Calculated properties

crystal; space group; case; method; remark; highest optical phonon frequency at Γ [1/cm]; experiment
Sn2Ca4TeSe5; C2/m; -; r2SCAN; without LO-TO splitting; 245; -
strontium trisulfide; P-42_1m; -; PET-OMat-S (machine-learned potential); without LO-TO splitting; 448; -
In3HfN4; Pm-3m; +0.8% (110) biaxial strain; MACE-MPA-0 (machine-learned potential); without LO-TO splitting; 402; -
MoHfSe2Te2; P3m1; -; r2SCAN+rVV10; without LO-TO splitting; 256; -
Ba2SrAg; P4mm; -; PET-OMAD-S (machine-learned potential); without LO-TO splitting; 99; -
α-gallium mononitride; -; shear strain of +1.5% between the [0001] and [1-100] directions; PBEsol; without LO-TO splitting; 677; unstrained GaN (P63mc): highest zone-centre phonon = 692 cm⁻¹ (300 K, inelastic x-ray scattering)
Al4PtIr3; Pmmm; -; PBEsol; without LO-TO splitting; 341; -
In2Au; Fm-3m; -; SOGGA11; without LO-TO splitting; 122; -
V3Si2; P4/mbm; -; PBEsol; without LO-TO splitting; 517; -
HfSn2PtS8; C2/m; -; r2SCAN; without LO-TO splitting; 341; -
Rh2MoW3; Fmm2; -; PBEsol; without LO-TO splitting; 343; -
B2NP; P-4m2; external pressure of 2 GPa; optB86b-vdW; without LO-TO splitting; 907; -
Ca3Zn3BiAs2H3; R3; -; r2SCAN; without LO-TO splitting; 1352; -
In2Al2PAsSb2; Fmm2; uniaxial strain ε = +1% along [100]; r2SCAN; without LO-TO splitting; 353; -
Nb3C2; P4/mbm; -; HSE06; without LO-TO splitting; 559; -
Pd2LaBaP2; P-3m1; external pressure of 1.5 GPa; PET-MAD-S 1.6 (machine-learned potential); without LO-TO splitting; 237; -